Simulation summary

PET-OMAD-S (machine-learned potential) run on fcc calcium in Fm-3m, at 6 GPa finished: bulk modulus B_0 = 34 GPa [experiment: Ca (Fm-3m) at ambient pressure: bulk modulus = 18.4 GPa (0 K)]
DFT-PBEsol run on intermetallic TiNbMo2 in Fm-3m (remark: doubtful) finished: λ = 0.637
DFT-PBEsol run on δ′-niobium mononitride, +1% biaxial strain in the (0001) plane (remark: without LO-TO splitting) finished: ω_max(Γ) = 652 1/cm
DFT-PBEsol run on ordered GaSb0.25P0.75 in P-43m finished: isotropic shear modulus μ (Hill approximation) = 45.20 GPa, VRH Young's modulus = 112.5 GPa, max. Γ phonon freq. (computed cell) = 335.4 1/cm, E_mix (ref. GaSb and GaP, both F-43m) = 60.42 meV atom⁻¹, isotropic Poisson ratio (VRH) = 0.245, calculated Vickers hardness (empirical relation) = 6.825 GPa
GLLB-SC run on delafossite CuAlO2 in R-3m, +1% biaxial strain in the (0001) plane finished: computed smallest direct gap = 4.542 eV
WC run on zinc-blende boron arsenide, at 4 GPa finished: computed smallest direct gap = 3.354 eV [experiment: BAs (zinc blende, F-43m) at ambient pressure: smallest direct gap = 4.12 eV (300 K, spectroscopic ellipsometry)]
DFT-r2SCAN run on Nb2AlC MAX phase in P63/mmc, on the lattice of Nb2GaC finished: computed band gap E_g = 0.00 eV [experiment: unstrained Nb2AlC (MAX phase, P63/mmc): band gap = 0 eV (a metal, no gap)]
DFT-PBE run on B1 lithium chloride finished: CBM effective mass = 0.47 m_e